AlN [Fm-3m] by revPBE → calculated energy band gap 4.6 eV [lab value: AlN (wurtzite, P63mc): band gap 6.2 eV (298 K)]
tungsten disulfide (WS2) [Pmn21, no. 31], sheet, 2-layer slab by rev-vdW-DF2 → calculated energy band gap 0.0 eV [lab value: WS2 (monolayer, P63/mmc): optical gap 1.97 eV (monolayer, photoluminescence)]
ordered Al0.75In1.25O3 [P1, no. 1] by GGA-PBEsol → calculated energy band gap 1.6 eV
ZrSSe [P3m1, no. 156], sheet, number of layers: 1 by HSE06@PBE (remark: doubtful: differences from other cells or methods may come from unequal k-meshes, smearings or other settings) → calculated energy band gap 1.5 eV [lab value: bulk ZrSSe (alloy, P-3m1): band gap 1.32 eV (optical absorption)]
NaH4N3C3O4 [P-1, no. 2] by HSE06 → calculated energy band gap 6.1 eV [lab value: optical gap 5.06 eV (powder, UV/Vis absorption edge)]
MnBi2Te4 [R-3m, no. 166] by HSE06 → calculated energy band gap 0.7 eV [lab value: band gap 0.17 eV (single crystal, 30 K, infrared interband onset)]
L10 MnGa (110) [P4/mmm, no. 123], 7.6 Å slab by GGA-PBEsol → calculated energy band gap 0.0 eV
HfTa3 (010) [Cmmm, no. 65], 7.1 Å slab by LDA → calculated energy band gap 0.0 eV